According to GGA-PBEsol, Ti3Nb2N5 [R-3m] has a DOS within ~0.2 eV of E_F of 0.400 states/eV per atom.

According to r²SCAN, V3Na2S6Te [P-62m] has a V/N of 18.9 Å^3/atom.

At the GGA-PBE level, PdBe [Pm-3m] (on the lattice of BeCo) shows a calculated VBM–CBM gap of 0.00 eV.

According to HSEsol, SnTiSr2O6 [Amm2] (on the lattice of Ba2TiSnO6) has a calculated minimum direct energy gap of 4.500 eV.

As measured, Ru (P63/mmc) has a transverse speed of sound of 3668 m/s (polycrystal, 293 K). As measured, Ru (hcp, P63/mmc) has a Poisson's ratio of 0.25 (298 K, annealed) and a longitudinal speed of sound of 6530 m/s (293 K). As measured, Ru (hexagonal, P63/mmc) has a Debye temperature of 600 K. At the DFT-LDA level, Ru [Fm-3m] shows a ν (Hill average) of 0.248, a polycrystalline P-wave velocity of 7.102 km s⁻¹, a S-wave velocity of the polycrystalline material of 4.110 km s⁻¹ and a Debye temperature from elastic constants of 576.5 K.

At the GGA-PBE level, Nb4Hf3 [Fmm2] (-1.5% uniaxial strain along [010]) shows a DOS within ~0.2 eV of E_F of 1.572 states/eV per atom, a total energy per atom referenced to zero strain of 1.925 meV per atom and a uniaxial stress (+ tensile, − compressive) of -1.500 GPa.

According to r2SCAN+SOC, Be3HgS2Se2 [Pmm2] (-1% biaxial strain in the (010) plane) (remark: doubtful) has a hole conductivity effective mass (directional harmonic mean) of 0.676 m₀.

According to PBE+D3(BJ), TiSSe [P-3m1] (+1% uniaxial strain along [1-100]) has a cell parameter a of 3.436 Å, a c of 11.38 Å, a D_calc of 4.561 g/cm^3, an average distance from each atom to its closest neighbor of 2.476 Å, a shortest Ti–neighbor distance in the first coordination shell of 2.423 Å and a longest Ti bond length in the first coordination shell of 2.536 Å.

As measured, unstrained Cs3CoBr5 (I4/mcm) has a volume of 37.39 Å³/atom (diffraction). According to SevenNet-0 (machine-learned potential), Cs3CoBr5 [I4/mcm] (-2% biaxial strain in the (001) plane) has a V/N of 40.7 Å^3/atom.

According to r²SCAN, Al3As2Sb [I-4m2] (-1% biaxial strain in the (001) plane) has a total energy per atom referenced to zero strain of 1.704 meV per atom and a mean biaxial stress (tension positive) of -1.106 GPa.

Experimentally, Fe (Im-3m) has an ordered moment of 2.2 μB (for Fe, by neutron scattering). According to revPBE, alpha-Fe has a DOS within ~0.2 eV of E_F of 0.923 states/eV per atom, an average v_F of 4.213 10⁵ m/s, a spin polarization P close to the Fermi level of 46.34 % and a maximum local spin moment of 2.139 μ_B.

According to GFN1-xTB (tight binding), Ga3PAs2 [Imm2] has a lowest zone-center optical phonon frequency (negative if imaginary) of 64.54 cm⁻¹.

At the GGA-PBEsol level, Cu2Mn2AsBi [P4mm] shows a magnetic moment per atom of 1.31 μB per atom.

At the SevenNet-0 (machine-learned potential) level, Ni5IrFe2 [I4/mmm] shows a K_0 of 166 GPa.

At the GGA-PBEsol level, a 2D sheet of WSeTe shows a conduction band minimum below the vacuum level of 3.60 eV.

As measured, AlCo (B2, Pm-3m) has a density of 6.14 g/cm³ (from lattice parameters). According to GGA-PBEsol, AlCo [Cm] has a cell parameter a of 8.847 Å, a lattice parameter b of 2.702 Å, a c of 6.185 Å, a D_calc of 6.086 g/cm^3, an average distance from each atom to its closest neighbor of 2.422 Å and a β angle of the conventional unit cell of 108.0 °.

According to GGA-PBEsol, In3P2As [Cc] (-0.5% uniaxial strain along [001]) has a cell parameter a of 7.274 Å, a lattice parameter b of 12.63 Å, a c of 7.239 Å, a D_calc of 5.089 g/cm^3, an average distance from each atom to its closest neighbor of 2.556 Å and a shortest In–neighbor distance in the first coordination shell of 2.542 Å.

At the PET-MAD-S 1.6 (machine-learned potential) level, MoGeSi [Cmcm] (+1% biaxial strain in the (010) plane) shows a V/N of 14.4 Å^3/atom.

According to GGA-PBE, Rh2Cr2Tm [Fddd] has an E_form of -0.01 eV atom⁻¹.

At the PBE+D3(BJ) level, ordered Hf0.5Zr0.5Se2 [P-3m1] (+0.75% biaxial strain in the (0001) plane) shows a calculated VBM–CBM gap of 0.15 eV.

At the rev-vdW-DF2 level, ZrBr4 [P2/c] (-1.5% biaxial strain in the (001) plane) shows a total energy per atom referenced to zero strain of 1.283 meV per atom and a mean biaxial stress (tension positive) of -0.381 GPa.

According to SevenNet-0 (machine-learned potential), ZrHfMo4N6 [P-3m1] has a c44 of 95.00 GPa.

At the GGA-PBEsol level, B2 CuTi [Pm-3m] (started as CsCl type) shows an average v_F of 2.636 10⁵ m/s and a maximum local spin moment of 0.450 μ_B.

In experiments on unstrained SiO2 (quartz, P3121), the static permittivity is 4.5 (at 1.8 GHz). According to GGA-PBEsol, alpha-quartz SiO2 (-3% uniaxial strain along [1-100]) has a static dielectric constant ε_0 of 4.7.

According to rigid-ion Morse (force field), SnZnO3 [C2/m] (+1.2% uniaxial strain along [010]) has a V/N of 12.2 Å^3/atom.

At the GGA-PBE level, Nb2Se3 [P2_1/m] shows a shortest Se–neighbor distance in the first coordination shell of 2.526 Å and a longest Se bond length in the first coordination shell of 2.995 Å.

According to GGA-PBE, GaAuSTe [R3m] (on the lattice of AuInSTe) has an average distance from each atom to its closest neighbor of 2.469 Å.

According to PBE+U, NaGeVO5 [C2/c] has a maximum local spin moment of 0.000 μ_B.

According to HSE06@PBE, a 2D sheet of GeSb2Se2Te2 (+1.5% biaxial strain in its plane) (remark: doubtful: the step to a band edge, which was taken from another method's bands, may not hold here) has a calculated minimum direct energy gap of 1.067 eV.

In the lab, P2O3 (P21/m) shows a volume of 16.60 Å³/atom (diffraction). At the DFT-LDA level, P2O3 [Fd-3m] shows a V/N of 15.2 Å^3/atom.

At the PET-OMAD-S+D3(BJ) (machine-learned potential) level, AlAgSi2N4 [I-4] shows a lowest zone-center optical phonon frequency (negative if imaginary) of 121.5 cm⁻¹.

According to DFT-LDA, GaInB2N4 [Pm] has a hole conductivity effective mass (directional harmonic mean) of 0.488 m₀.